First-principles data

Q: What does PET-OMat-S (machine-learned potential) give for Ti3Hf [#44]?
A: The volume is 18.7 Å³ per atom.

Task: estimate the DFT (LDA) result for Sb substituting for Ge in a sheet of GeTiO3 (1 in 6) (remark: doubtful).
Answer: ionization potential 3.77 eV

Task: estimate the HSE06@PBE result for the (110) surface of vacancy-ordered double perovskite SnCs2Cl6 (3.7 Å thick).
Answer: electron affinity 3.50 eV

Q: What does DFT-PBE give for Mg2Pb [Fm-3m]?
A: The lattice constant a is 6.926 Å, the density is 5.115 g/cm³, the mean distance to the nearest neighbour is 2.999 Å and the shortest distance between two atoms is 2.999 Å.
In the lab, it shows a = 6.836 Å (antifluorite, 298 K) and a density of 5.1 g/cm³ (antifluorite).

Q: What does PET-OMat-S (machine-learned potential) give for chalcopyrite AlCuSe2?
A: The volume is 22.2 Å³ per atom.
When it is measured, the volume is 21.54 Å³/atom (diffraction).

Task: estimate the r2SCAN+SOC result for the (11-20) surface of AlSrGe [#187] (10.7 Å thick).
Answer: surface energy 0.86 J/m²

Q: What does DFT (LDA) give for P substituting for Se (next to 2 Mo and 1 W) in a sheet of W2MoS4Se2 (1 in 6) (remark: doubtful)?
A: The work function is 6.08 eV.

Q: What does PET-OMat-S (machine-learned potential) give for GaInNAs [#156]?
A: The lowest optical phonon at the zone centre (negative if imaginary) is 63.74 cm⁻¹.

Q: What does DFT-r2SCAN give for a zinc dopant on a copper site in lautite (CuAsS) [#62] (Zn doping level: 25%)?
A: The density of states within about 0.4 eV of the Fermi level is 0.102 states/eV per atom.

Q: What does LDA (VWN)+U give for an ultrathin sheet of scacchite (MnCl2) [#166] (number of layers: 1) (remark: not the ground state)?
A: The largest spin moment on one atom is 4.571 μB.

Task: estimate the PBE+D3(BJ) result for the (11-20) surface of CuPt-type AlInP2 (4.0 Å thick).
Answer: computed band gap 2.03 eV
Experiment gives Al0.5In0.5P (alloy, F-43m) a smallest direct gap of 2.61 eV (film, 6e+17 carriers per cm³, p-type cladding layer in laser structure, photoreflectance).

Q: What does DFT-PBEsol give for Mo2W [#69]?
A: The volume is 15.5 Å³ per atom.